{"formula": "ordered Si0.75Ge0.25O2", "sg": "C2", "case": "applied [010]–[001] shear of +3.38%", "xc": "PBE0@PBE", "theoretical E_gap [eV]": 7.49}
{"formula": "2H-CuGaO2", "sg": "P6_3/mmc", "case": "biaxially strained by +1.5% in the (0001) plane", "xc": "PET-MAD-S 1.6 (machine-learned potential)", "strain energy [meV/atom]": 4.444, "average in-plane stress (tensile positive) [GPa]": 4.231}
{"formula": "ZnGeO2", "sg": "P4mm", "xc": "PBE0@PBE", "theoretical direct gap Eg,dir [eV]": 3.631}
{"formula": "ScGa2PO7", "sg": "Cm", "xc": "DFT (PBE)", "remark": "doubtful", "harmonic average of the effective mass of holes over crystal directions [m_e]": 4.869}
{"formula": "Cs2Ni2Si2O7", "sg": "P-31m", "xc": "r2SCAN meta-GGA", "largest local magnetic moment (spin contribution) [μB]": 1.720}
{"formula": "Ca2TiZrO6", "sg": "P4/mmm", "xc": "r2SCANh", "theoretical E_gap [eV]": 3.67}
{"formula": "LiBaAs", "sg": "P-6m2", "case": "biaxially strained by +2.4% in the (0001) plane", "xc": "DFT (PBEsol)", "softest optical mode frequency at q = 0 (negative if unstable) [1/cm]": 71.10}
{"formula": "NaLi2F3", "sg": "Immm", "case": "at 6 gigapascals", "xc": "DFT (PBEsol)", "ε(0)": 21.7}
{"formula": "RuTiV2O8", "sg": "Imm2", "xc": "r2SCAN+D3(BJ)-ATM", "heat of formation [eV/atom]": -2.42}
{"formula": "AlP", "sg": "P-6m2", "xc": "GFN1-xTB (tight binding)", "Voigt–Reuss–Hill shear modulus [GPa]": 29.61, "Hill-averaged Young's modulus [GPa]": 79.02, "energy relative to zinc blende [meV/atom]": 328.9, "Poisson's ratio from the Hill-averaged bulk and shear moduli": 0.335, "aggregate compressional wave velocity VP [km/s]": 6.714, "S-wave velocity of the polycrystalline material [km/s]": 3.348}
{"formula": "Ag3In4", "sg": "I4/mmm", "case": "-0.75% strain applied along the [001] axis", "xc": "DFT (PBEsol)", "theoretical E_gap [eV]": 0.00}
{"formula": "ordered Nb0.5Ta0.5P", "sg": "P-6m2", "xc": "DFT (PBE)", "remark": "doubtful", "average DOS within approximately ±0.2 eV of the Fermi level [states/eV per atom]": 0.175}
{"formula": "Cd2BeS2Se", "sg": "P3m1", "xc": "mBJ", "theoretical direct gap Eg,dir [eV]": 2.105}
{"formula": "K2NiF4-type Ca2GeO4", "case": "at 5 gigapascals", "measured": "Ca2GeO4 (Pnma) at ambient pressure: volume = 14.46 Å³/atom (295 K, diffraction)", "xc": "rigid-ion Morse (force field)", "volume [A^3/atom]": 11.4}
{"formula": "anatase (TiO2)", "measured": "volume = 11.36 Å³/atom (diffraction)", "xc": "DFT (PBEsol)", "volume [A^3/atom]": 11.3}
{"formula": "Y2AlSi2", "sg": "Immm", "case": "+1.5% strain applied along the [010] axis", "xc": "r2SCAN meta-GGA", "average DOS within approximately ±0.2 eV of the Fermi level [states/eV per atom]": 0.459, "strain energy [meV/atom]": 1.094, "uniaxial tensile stress (negative in compression) [GPa]": 1.080}
{"formula": "B2 VRu", "sg": "Pm-3m", "xc": "DFT-LDA", "average DOS within approximately ±0.2 eV of the Fermi level [states/eV per atom]": 1.530}
{"formula": "CaTiO3", "sg": "Pm-3m", "case": "constrained to the CaSnO3 lattice", "xc": "DFT (PBEsol)", "average nearest-neighbor distance [Å]": 2.178, "mean distance between the titanium site and the 6 closest atoms [Å]": 2.012}
{"formula": "GdCrB4", "sg": "Pbam", "xc": "PBE+U", "largest local magnetic moment (spin contribution) [μB]": 6.860}
{"formula": "KBe2BO3F2", "sg": "R-3c", "measured": "volume = 11.75 Å³/atom (291 K, diffraction)", "xc": "DFT (PBEsol)", "volume [A^3/atom]": 11.9}
{"formula": "C14 Laves phase NbFe2", "sg": "P6_3/mmc", "case": "-4.5% biaxial (0001) strain at constant perpendicular cell length", "xc": "DFT (PBEsol)", "average DOS within approximately ±0.4 eV of the Fermi level [states/eV per atom]": 1.196, "spin polarization near the Fermi level [%]": 4.86, "largest local magnetic moment (spin contribution) [μB]": 0.520, "strain energy [meV/atom]": 112.1, "average in-plane stress (tensile positive) [GPa]": -35.77}
{"formula": "CsCl-type RuSi", "sg": "Pm-3m", "xc": "BLYP", "elastic stiffness c11 [GPa]": 410.1}
{"formula": "fluorite-type CoSi2", "sg": "Fm-3m", "xc": "CHGNet 0.3.0 (machine-learned potential)", "remark": "without LO-TO splitting", "highest-frequency Γ mode without LO–TO splitting [1/cm]": 177}
{"formula": "Zn2PBr", "case": "sheet", "xc": "WC", "remark": "doubtful", "electron affinity [eV]": 3.86}